DFT results

Calculations on HfBiFeCaO6 in R3, no. 146 with r2SCAN (remark: not the ground state) yield a volume of 13 Å³/atom. With mBEEF, we obtain for Sc2SiO5 in I4_1/amd, no. 141 a volume of 13 Å³/atom. With MACE-MPA-0 (machine-learned potential), we obtain for the Au-Cu compound AuCu in Pm-3m, no. 221 a volume of 15 Å³/atom. Measurements on AuCu (P4/mmm) find a volume of 14.39 Å³/atom (diffraction). Calculations on Ga3NPSb in P3m1, no. 156 (at p = 8 GPa) with HSEsol yield a volume of 18 Å³/atom. Calculations on Zn4RbP2As in P4/mmm, no. 123 with PBEsol yield a volume of 21 Å³/atom. Calculations on Hf2MoC3 in C2/m with BEEF-vdW yield a volume of 12 Å³/atom. With r2SCAN, we obtain for strontium nickel silicide (SrNiSi) in P4/nmm, no. 129 a volume of 24 Å³/atom. With SevenNet-l3i5 (machine-learned potential), we obtain for rubidium oxide (Rb2O) in R-3m, no. 166 a volume of 34 Å³/atom. In experiments on Rb2O (Fm-3m), the volume is 25.52 Å³/atom (diffraction).